Computed values

| formula | space group | system | functional | remark | highest phonon wavenumber at q = 0 (without LO–TO splitting) [cm-1] | experiment |
|---|---|---|---|---|---|---|
| Al4TeSeS2 | P3m1 | - | SevenNet-l3i5+D3(BJ) (machine-learned potential) | without LO-TO splitting | 525 | - |
| ordered GaTe0.5Se0.5 | P3m1, no. 156 | +1.6% (0001) biaxial strain, out-of-plane dimension fixed | MACE-MPA-0+D3(BJ) (machine-learned potential) | without LO-TO splitting | 262 | - |
| half-Heusler HfPtSn | - | - | r²SCAN | without LO-TO splitting | 171 | - |
| Sr2CaMoO6 | Fm-3m, no. 225 | - | GGA-PBEsol | without LO-TO splitting | 845 | - |
| GaAlS3 | R32, no. 155 | - | LDA | without LO-TO splitting | 404 | - |
| 1T-tin(IV) selenide | - | at 4 gigapascals | PET-OMat-S+D3(BJ) (machine-learned potential) | without LO-TO splitting | 240 | - |
| BAs (boron arsenide) | F-43m, no. 216 | cell parameters taken from BP | r²SCAN | without LO-TO splitting | 815 | unstrained BAs (zinc blende, F-43m): highest zone-centre phonon = 698 cm⁻¹ (single crystal, 294 K, Raman spectroscopy) |
| ordered Mg0.5Zn0.5O | R3m, no. 160 | - | MACE-MPA-0 (machine-learned potential) | without LO-TO splitting | 516 | - |
| Ru (ruthenium metal) | - | (10-10)-plane biaxial strain: -0.8% | PW91 | without LO-TO splitting | 269 | - |
| PbZnS2 | I4/mcm, no. 140 | - | PET-MAD-S 1.6 (machine-learned potential) | without LO-TO splitting | 322 | - |
| rhombohedral indium(III) oxide | - | (0001)-plane biaxial strain: -0.8% | GGA-PBEsol | without LO-TO splitting | 598 | In2O3 (R-3c): highest zone-centre phonon = 590 cm⁻¹ (the highest Raman-active mode, of Eg symmetry, at room temperature, by Raman scattering, on a powder) |
| β-LiAl | Fd-3m | - | GGA-PBEsol | without LO-TO splitting | 368 | - |
| Cu2InGaO4 | P-3m1, no. 164 | (0001)-plane biaxial strain: -1.2% | GGA-PBE | without LO-TO splitting | 695 | - |
| bismuth-I | - | - | r²SCAN | without LO-TO splitting | 114 | highest zone-centre phonon = 90 cm⁻¹ (rhombohedral, single crystal, 300 K, Raman scattering) |
| CdZnTe2 | P3m1 | +1.5% uniaxial strain along [11-20], other dimensions held | PET-MAD-S 1.6 (machine-learned potential) | without LO-TO splitting | 172 | - |
| HgAl2Se4 | Fd-3m | - | GGA-PBE | without LO-TO splitting | 356 | - |
| GaInZr2N4 | Cmmm | - | PET-OMat-S (machine-learned potential) | without LO-TO splitting | 524 | - |
| ordered Mg0.75Zn0.25O | Pmm2, no. 25 | (010)-plane biaxial strain: -0.75% | GGA-PBEsol | without LO-TO splitting | 560 | - |
| HfMoN2 | P-6m2, no. 187 | - | r²SCAN | without LO-TO splitting | 613 | - |
| ordered Hf0.5Zr0.5O2 | P-4m2, no. 115 | (001)-plane biaxial strain: +1.6% | GGA-PBE | without LO-TO splitting | 616 | - |
| InGa4P3As2 | R3m, no. 160 | - | PET-OMAD-S (machine-learned potential) | without LO-TO splitting | 365 | - |
| Pb2CoZnO4 | P4/mmm, no. 123 | - | MACE-MPA-0 (machine-learned potential) | without LO-TO splitting | 730 | - |
| MgHfO3 (magnesium hafnate) | I4/mcm, no. 140 | - | SevenNet-0 (machine-learned potential) | without LO-TO splitting | 902 | - |
| ordered Ta0.4Nb0.6N | R-3m, no. 166 | - | PET-OMat-S (machine-learned potential) | without LO-TO splitting | 528 | - |
| tiemannite (mercuric selenide) | - | (111)-plane biaxial strain: -1.2% | r²SCAN | without LO-TO splitting | 120 | unstrained HgSe (F-43m): highest zone-centre phonon = 132 cm⁻¹ (far-infrared reflectivity) |
| ordered Al0.5In1.5O3 | R3, no. 146 | - | MACE-MPA-0 (machine-learned potential) | without LO-TO splitting | 607 | - |
| In4Al2P5Sb | Pm, no. 6 | - | PET-OMAD-S (machine-learned potential) | without LO-TO splitting | 417 | - |
| rhombohedral cesium germanium tribromide | - | - | GGA-PBE | without LO-TO splitting | 174 | highest zone-centre phonon = 160 cm⁻¹ (powder, unpolarised Raman) |
| WRu | P4/mmm | - | GGA-PBE | without LO-TO splitting | 205 | - |
| Co3BN3 | P4/mmm, no. 123 | - | SevenNet-0 (machine-learned potential) | not the ground state; without LO-TO splitting | 1392 | - |
| GePbC | P3m1, no. 156 | - | PET-OMAD-S (machine-learned potential) | without LO-TO splitting | 684 | - |
| Fe2NF2Cl | Pmmm, no. 47 | - | SevenNet-0 (machine-learned potential) | not the ground state; without LO-TO splitting | 432 | - |